Calculated properties

| compound | symmetry | system | functional | remark | result | expt. |
|---|---|---|---|---|---|---|
| rhombohedral BaTiO3 | R3m, No. 160 | +2% (0001) biaxial strain | HSE06 hybrid DFT | - | calculated bandgap energy 4.10 eV | unstrained BaTiO3 (tetragonal, P4mm): band gap = 3.2 eV (approximate) |
| TiRu2NbO8 | Cmmm, No. 65 | - | r2SCAN meta-GGA | - | atomic volume 10.9 Å³ per atom | - |
| Li4Au2AgAl | R-3m, No. 166 | - | MACE-MPA-0 (machine-learned potential) | - | K_0 53 GPa | - |
| ordered Cd0.5Zn0.5S0.5Se0.5 | P3m1, No. 156 | (0001) in-plane biaxial strain of +2.4%, no out-of-plane cell relaxation | DFT (PBE) | - | ⟨d_NN⟩ 2.475 Å; shortest S–X distance (X in the first shell) 2.375 Å; largest S–ligand distance in the first coordination shell 2.589 Å | - |
| CuF | Fm-3m, No. 225 | - | optB88-vdW | - | atomic volume 12.0 Å³ per atom | - |
| ordered MoSe1.5Te0.5 | P3m1, No. 156 | - | PBE+D3(BJ) | - | m_h* (harmonic average over directions) 1.164 m_e | - |
| rhombohedral Ni3Se2 | - | - | DFT (PBE) | - | DOS near E_F (about ±0.2 eV) 0.448 states/eV per atom; Drude plasma energy ħω_p averaged over directions 3.100 eV; unscreened plasma energy in the basal plane 3.078 eV; c-axis Drude plasma frequency 3.144 eV; ρ_0λ averaged over transport directions 19.18 10⁻¹⁶ Ω m²; basal-plane ρλ 19.20 10⁻¹⁶ Ω m² | - |
| ordered Hg0.5Zn0.5S0.5Te0.5 | P3m1, No. 156 | - | DFT (PBEsol) | - | lowest zone-center optical phonon frequency (negative if imaginary) 30.64 cm-1 | - |
| LaCuS2 | P21/c | -1% uniaxial strain along [010] | SevenNet-0 (machine-learned potential) | - | atomic volume 20.7 Å³ per atom | unstrained LaCuS2 (P21/c): volume = 20.70 Å³/atom (diffraction) |
| PdTi3Ge2Si2 | Pm, No. 6 | - | SevenNet-0 (machine-learned potential) | doubtful: it relaxed to a cell whose proportions differ from the given one's by over 8% | E_f -0.52 eV atom⁻¹ | - |
| Ag4OS | P-43m | - | PBE0@PBE | - | calculated smallest direct gap 2.639 eV | - |
| MoN2 | P6_3/mmc, No. 194 | - | DFT (PBEsol) | - | atomic volume 9.3 Å³ per atom | - |
| ordered W0.5Mo0.5SSe | P-6m2, No. 187 | +3% (0001) biaxial strain | GFN1-xTB (tight binding) | doubtful: it relaxed to a cell whose proportions differ from the given one's by over 8% | lowest zone-center optical phonon frequency (negative if imaginary) 20.61 cm-1 | - |
| ScNb3Al12 | P4mm | on the lattice of ScHf3Al12 | DFT (PBE) | - | ⟨d_NN⟩ 2.836 Å; average of the 12 shortest interatomic distances from the Nb site 2.896 Å | - |
| HfSiO4 | I-4m2 | - | SevenNet-l3i5 (machine-learned potential) | without LO-TO splitting | highest Γ-point phonon frequency 776 cm-1 | HfSiO4 (I41/amd): highest zone-centre phonon = 1018 cm⁻¹ (Raman spectroscopy) |
| ordered Sc0.5Ga0.5N | R-3m, No. 166 | +0.5% (10-10) biaxial strain | r2SCAN meta-GGA | - | atomic volume 10.5 Å³ per atom | - |
| AuPb2Ga2 | Aea2, No. 41 | - | DFT (PBE) | - | atomic volume 24.7 Å³ per atom | - |
| P4SeS5 | Cm | at 1 GPa | PET-MAD-S 1.6+D3(BJ) (machine-learned potential) | - | lowest zone-center optical phonon frequency (negative if imaginary) 30.43 cm-1 | - |
| V2H | I4_1/amd, No. 141 | +1% (100) biaxial strain | DFT (PBE) | - | DOS near E_F (about ±0.4 eV) 0.729 states/eV per atom; ΔE vs. the undeformed cell 1.797 meV/atom; mean in-plane stress (negative in compression) 3.295 GPa | - |
| SrLaGaO4 | I4mm, No. 107 | +1.5% (110) biaxial strain | HSE06@PBE | - | calculated smallest direct gap 5.373 eV | - |
| CuNi2O3 | C2/m, No. 12 | uniaxial strain ε = -1.6% along [001] | DFT (PBEsol) | - | largest Ni–ligand distance in the first coordination shell 2.103 Å; mean transverse strain ε_trans 0.604 % | - |
| ordered CdS0.75Se0.25 | P3m1, No. 156 | - | revPBE+D3 | - | atomic volume 25.5 Å³ per atom | - |
| LiVS3 | R3c | - | PET-MAD-S 1.6 (machine-learned potential) | without LO-TO splitting | highest Γ-point phonon frequency 454 cm-1 | - |
| Mo3Zr2N5 | R-3m, No. 166 | - | WC | doubtful: it includes the strain energy of another functional's geometry | E_f -1.14 eV atom⁻¹ | - |